First-principles data

At the hybrid DFT (HSE06) level, A-type Y2O3 (#164) shows a computed VBM–CBM gap of 5.7 eV. When Y2O3 (Ia-3) is measured, the band gap is 5.6 eV (approximate).
According to HISS+SOC, MgV2O6 (#12) has a computed VBM–CBM gap of 5.1 eV.
At the revPBE0 level, beta-SrBr2 shows a computed VBM–CBM gap of 6.1 eV.
At the DFT (r2SCAN) level, Ag2Al2SeS3 (C2) shows a computed VBM–CBM gap of 2.3 eV.
At the hybrid DFT (HSE06) level, Sr4GeTeI2 (#10) (+1.5% uniaxial deformation along [100]) shows a computed VBM–CBM gap of 0.7 eV.
At the DFT (r2SCAN) level, Sr2K2AsPO8 (#38) (with the lattice vectors of Sr2Ag2AsPO8) shows a computed VBM–CBM gap of 5.0 eV.
According to SOGGA, K2NiF4-type Ca2SiO4 (biaxially strained by +2% in the (100) plane) has a computed VBM–CBM gap of 4.2 eV.
At the hybrid DFT (HSE06) level, Zn2SiO4 phase II shows a computed VBM–CBM gap of 4.7 eV. When Zn2SiO4 (willemite, R-3) is measured, the band gap is 5.4 eV.
At the HSE06+D3 level, ZnAsS3 (C2/m) (+0.5% biaxial strain in the (001) plane) shows a computed VBM–CBM gap of 2.7 eV.
At the hybrid DFT (HSE06) level, CsCl-type VRu (biaxially strained by +2% in the (110) plane) shows a computed VBM–CBM gap of 0.0 eV. In experiments on unstrained VRu (CsCl type, Pm-3m), the band gap is 0 eV (a metal, no gap).
At the DFT-PBEsol level, NbRuZn (#194) shows a computed VBM–CBM gap of 0.0 eV.
According to SG4, FrLuO2 (#194) has a computed VBM–CBM gap of 2.3 eV.
According to HSEsol, In4B2N4AsP (Cm) has a computed VBM–CBM gap of 0.3 eV.
According to hybrid DFT (HSE06), Ti2V3C4 (#12) has a computed VBM–CBM gap of 0.0 eV.
According to DFT (r2SCAN), InGa3N4 (#38) ((001) plane strained biaxially by +2%, remaining dimensions unchanged) has a computed VBM–CBM gap of 1.0 eV. In experiments on InGa3N4 (alloy, P63mc), the band gap is 2.55 eV (film, 105 nm, 295 K, optical transmission).
According to hybrid DFT (HSE06), SnCd4Se4Te (#160) has a computed VBM–CBM gap of 0.0 eV.